| Formula | Symmetry | Case | Functional | Result | experiment |
|---|---|---|---|---|---|
| intermetallic NiFe | C2/m | - | DFT (PBEsol) | DOS near E_F (about ±0.4 eV) 0.833 states/eV per atom; near-E_F spin polarization -20.23 %; largest single-site spin moment (m_max) 2.554 Bohr magnetons | NiFe (alloy, Fm-3m): ordered moment 2.6 μB (for Fe, neutron diffuse scattering) |
| Cd₂Zn₅STe₆ | R3m | - | DFT (PBEsol) | lowest q = 0 optical phonon frequency ν_opt (minus sign if imaginary) 19.48 1/cm; mean κ_lat (T = 300 K) 1.810 W/m·K; κ_lat ⊥ c at room temperature 1.861 W/m·K; direction-averaged lattice contribution to the thermal conductivity at room temperature with every element isotopically pure 1.829 W/m·K | - |
| Rb₂KTeH | P4/mmm | - | r2SCAN meta-GGA | conduction-band effective mass 0.45 m_0 | - |
| AlB₃N₄ | P4̄3m | ε = +3% along [111], all other strain components zero | CAM-B3LYP | theoretical E_g (direct) 8.270 eV | - |